Calculated properties

According to DFT-LDA, YZrFe2Co2 (space group Imm2) has an electronic density of states near the Fermi level (within about 0.2 eV) of 1.139 states/eV per atom, a spin polarisation near the Fermi level of -27.93 % and a largest local magnetic moment (spin contribution) of 1.754 μ_B.

At the r²SCAN+rVV10 level, S1 Se1 Ti1 (space group P6_3mc) (remark: doubtful) shows an electronic density of states near the Fermi level (within about 0.2 eV) of 0.137 states/eV per atom.

According to DFT-LDA, SnSi4C5 (space group R3m) (+1.2% biaxial strain in the (10-10) plane) has an energy relative to the unstrained structure of 4.867 meV per atom and an average in-plane stress (σxx + σyy)/2 (tensile > 0) of 5.755 GPa.

At the rSCAN level, CuAu-ordered Ga0.5Al0.5As (-1.5% biaxial strain in the (001) plane) shows an effective mass of electrons of 0.16 m0.

At the r²SCAN level, Co1 Ge1 Ni1 Si1 (space group Pmm2) (-1% biaxial strain in the (100) plane) shows a theoretical band-gap energy of 0.00 eV.

According to PW91, Cl3 Cu1 Li2 (space group P-3m1) has an average volume per atom of 17.0 Å³ per atom.

According to PBE+D3(BJ), β-gallium monosulfide (+1% biaxial strain in the (0001) plane) has a lowest optical-branch frequency at the BZ center (negative for an imaginary mode) of 23.34 cm-1.

According to GGA-PBE, B3 aluminium arsenide (-1.5% biaxial strain in the (001) plane) has a lowest optical-branch frequency at the BZ center (negative for an imaginary mode) of 351.2 cm-1, an average electronic part of the relative permittivity of 9.453 and a n_avg (long-wavelength limit, mean over directions) of 3.075. When unstrained AlAs (F-43m) is measured, the electronic permittivity is 8.16 and the refractive index is 3 (at 900 nm).

At the GGA-PBE level, TaNiGe (space group Pnma) shows an average volume per atom of 14.3 Å³ per atom.

At the SevenNet-l3i5 (machine-learned potential) level, La2 O6 Pb1 Sn1 (space group R-3) shows a ΔHf of -2.38 eV/atom.

According to DFT-LDA, Al2 Nb1 Ni1 (space group I-4m2) (+3% biaxial strain in the (001) plane) has an average volume per atom of 14.5 Å³ per atom.

According to r²SCAN+D3(BJ), hcp La (space group P63/mmc) (+2.4% uniaxial strain along [11-20], other dimensions held) has a theoretical band-gap energy of 0.00 eV. Experiment gives unstrained La (phase not stated) a band gap of 0 eV (a metal, no gap).

According to r²SCAN, ordered Mg0.2Zn0.8O (space group C2/m) (+0.75% uniaxial strain along [001]) has an average volume per atom of 9.7 Å³ per atom.

At the GGA-PBE level, PtSi (space group Pm-3m) shows an electronic density of states near the Fermi level (within about 0.2 eV) of 0.353 states/eV per atom and an energy per atom referenced to the Pnma structure of 455.6 meV per atom.

At the GGA-PBEsol level, Ce1 Li2 Se4 Y1 (space group C2/m) (remark: doubtful: the smearing may have much effect on the result) shows a net spin moment of 0.12 Bohr magnetons per atom.

According to r²SCAN, Au1 Cl1 Ga1 Sb1 (space group R3m) (at 1.5 GPa) has an average volume per atom of 23.7 Å³ per atom.

At the GGA-PBEsol level, K4ZnP2 (space group R-3m) (+4.5% biaxial strain in the (0001) plane) shows a lattice constant a of 5.828 Å, a c-axis length of 25.55 Å, a ρ_calc of 1.880 g/cm3, a mean nearest-neighbour distance of 2.832 Å, a distance from zinc to the closest atom in its first coordination shell of 2.197 Å and a d_max from Zn to its first coordination shell of 2.197 Å. In experiments on unstrained K4ZnP2 (R-3m), a = 5.664 Å (single crystal, single-crystal X-ray diffraction).

According to GGA-PBE, CaPbF4 (space group R-3m) has a directionally averaged hole effective mass (harmonic mean) of 4.649 m0.

At the HSE06@PBE level, ordered Ge0.3Si0.7 (space group Cm) (+2.4% uniaxial strain along [100]) shows a theoretical band-gap energy of 0.94 eV. In the lab, Ge0.3Si0.7 (alloy, amorphous) shows an optical gap of 1.5 eV (film, hydrogenated (a-Si1-xGex:H)).

According to GGA-PBE, Ga9 Pt2 Y3 (space group Immm) (+1% biaxial strain in the (100) plane) has an average volume per atom of 19.0 Å³ per atom.

At the GGA-PBEsol level, Al2 Cu1 Ir1 (space group Cmme) (-1.2% biaxial strain in the (010) plane) shows an electronic density of states near the Fermi level (within about 0.2 eV) of 0.073 states/eV per atom, an energy relative to the unstrained structure of 4.966 meV per atom and an average in-plane stress (σxx + σyy)/2 (tensile > 0) of -5.023 GPa.

According to EAM (force field), Mo1 Ti1 (space group Cmmm) (remark: doubtful: it relaxed to a cell whose proportions differ from the given one's by over 8%) has an average volume per atom of 16.5 Å³ per atom.

According to GGA-PBE, Co2 Ge1 Pd2 Si1 (space group P-6m2) (remark: not the ground state) has an electronic density of states near the Fermi level (within about 0.2 eV) of 0.729 states/eV per atom, a spin polarisation near the Fermi level of -36.85 % and a largest local magnetic moment (spin contribution) of 1.201 μ_B.

According to r²SCAN, beta-quartz silicon(IV) oxide (-2.4% biaxial strain in the (0001) plane, other dimensions held) has an energy relative to the unstrained structure of 14.92 meV per atom and an average in-plane stress (σxx + σyy)/2 (tensile > 0) of -7.504 GPa.

According to r²SCAN, Hf1 O6 Pb2 Zr1 (space group P4/mmm) (remark: doubtful) has a directionally averaged hole effective mass (harmonic mean) of 1.652 m0.

According to r²SCAN, Al5PAs4 (space group Cm) has a ΔHf of -0.65 eV/atom.

According to MACE-MPA-0 (machine-learned potential), Co4 Ti1 W1 (space group F-43m) (-2% uniaxial strain along [110]) has an average volume per atom of 12.1 Å³ per atom.

At the GGA-PBEsol level, Na2LiAg2F5 (space group Imm2) (at 3 GPa) shows an average volume per atom of 12.1 Å³ per atom.

According to GGA-PBEsol, Fe1 Ge1 Si1 (space group Cmmm) has an average volume per atom of 13.0 Å³ per atom.

According to GGA-PBE, O5 Sn1 W1 (space group I4mm) has an effective mass of electrons of 0.99 m0.

At the HSE06@PBE level, ordered RuGe0.5Si0.5 (space group P2_1) (remark: doubtful: the k-points may have missed a band edge, or a crossing of bands) shows a theoretical band-gap energy of 0.33 eV. As measured, RuGe0.5Si0.5 (alloy, P213) has a band gap of 0.2 eV (electrical transport).

According to PBE+D3(BJ), Cl4 Cu1 In1 (space group C2/m) has a ΔHf of -0.90 eV/atom.